Computed values

| Crystal | Symmetry | Case | Functional | Remark | Calculated bandgap energy [eV] | measured |
|---|---|---|---|---|---|---|
| Na2LiScF6 | Fm-3m, No. 225 | - | DFT (r2SCAN) | - | 7.13 | - |
| tetragonal BTO | P4mm, No. 99 | - | hybrid DFT (HSE06) | - | 3.21 | band gap = 3.2 eV (tetragonal) |
| HfSSe | P21/m | +1.6% uniaxial strain along [001] | hybrid DFT (HSE06) | - | 1.30 | - |
| ScIn3N4 | Pm-3m | -2.4% uniaxial strain along [111] | PBE0 | - | 1.77 | - |
| Nb6PtAu | Pm-3, No. 200 | -1.6% biaxial strain in the (001) plane | DFT (r2SCAN) | - | 0.00 | - |
| YGaAl4N6 | Cm, No. 8 | on the lattice of ScGaAl4N6 | hybrid DFT (HSE06) | - | 4.34 | - |
| c-zirconium dioxide | - | - | DFT (r2SCAN) | - | 3.89 | band gap = 5.8 eV (cubic fluorite, indirect) |
| ZnIn2GeO6 | R-3 | - | HSE06@PBE | - | 2.71 | - |
| ordered In0.5Ga0.5FeO3 | P-3m1, No. 164 | +1.5% biaxial strain in the (10-10) plane, other dimensions held | DFT-PBE | - | 0.00 | - |
| Ta4W4SiCN4 | C222, No. 21 | - | DFT-PBEsol | - | 0.00 | - |
| In6Ga6TeS2Se9 | P31m | +3.6% biaxial strain in the (0001) plane, other dimensions held | HSE06@PBE | - | 0.34 | - |
| Pb5S3Se2 | R-3m | - | PW91 | - | 0.27 | - |
| SnGe | F-43m | at 3 GPa | DFT-PBEsol | - | 0.00 | - |
| PbTa4C4Sn | P3m1, No. 156 | on the lattice of GeTa4C4Sn | AM05 | - | 0.00 | - |
| ordered Ga0.75Al0.25P0.5As0.5 | Amm2, No. 38 | -2.4% uniaxial strain along [010] | HSE06@PBE | - | 1.71 | - |
| AgCuO | Cmme | +2% uniaxial strain along [001], other dimensions held | hybrid DFT (HSE06) | doubtful: the step to a band edge, which was taken from another method's bands, may not hold here | 1.54 | - |
| ordered Mg0.5Cd0.25Zn0.25O | P3m1, No. 156 | +1.2% biaxial strain in the (11-20) plane | DFT (r2SCAN) | - | 1.12 | - |
| SnPt2S6 | P-3m1, No. 164 | +2% biaxial strain in the (0001) plane | DFT (LDA) | doubtful: the gap is so narrow that the bands may be crossed or inverted | 0.02 | - |
| Pb3Zn2SeTe4 | C2/m | +1.6% uniaxial strain along [100], other dimensions held | DFT-PBE | - | 0.32 | - |
| Ti2CN | R-3m, No. 166 | +1.5% biaxial strain in the (0001) plane | DFT (LDA) | - | 0.00 | - |
| CaSnZr2Se6 | P4/mmm, No. 123 | - | hybrid DFT (HSE06) | doubtful: the step to a band edge, which was taken from another method's bands, may not hold here | 0.63 | - |
| Al7PAs5Sb | R3m, No. 160 | - | HSE03 | - | 0.84 | - |
| Ti2CoCu | P4/mmm | +1% uniaxial strain along [100] | DFT (r2SCAN) | - | 0.00 | - |
| SiGe7 | P-43m | -1.6% biaxial strain in the (111) plane | DFT-PBEsol | doubtful: the gap is so narrow that the bands may be crossed or inverted | 0.10 | - |
| ordered Cd0.25Mg0.75S0.5Se0.5 | P3m1, No. 156 | at 8 GPa | DFT-PBEsol | - | 1.83 | - |
| Fe2Co7Ni | P3m1 | +3% biaxial strain in the (0001) plane | DFT-PBE | - | 0.00 | - |
| Sn6S3Se2Te | P2/m, No. 10 | - | DFT (LDA) | - | 0.00 | - |
| MgCd2 | C2/m, No. 12 | -1% biaxial strain in the (001) plane | DFT (r2SCAN) | - | 0.00 | - |
| ordered HfS0.5Se0.75Te0.75 | P3m1, No. 156 | +1% uniaxial strain along [1-100] | PBE+D3(BJ) | - | 0.00 | - |
| ordered Sn0.5Si0.5C | P-4m2, No. 115 | - | B3LYP | - | 2.58 | - |
| monoclinic Cr3Se4 | - | - | hybrid DFT (HSE06) | - | 0.00 | - |
| wurtzite boron phosphide | P6_3mc, No. 186 | +3% uniaxial strain along [11-20], other dimensions held | DFT (r2SCAN) | - | 0.85 | unstrained BP (F-43m): band gap = 2.0 eV (300 K) |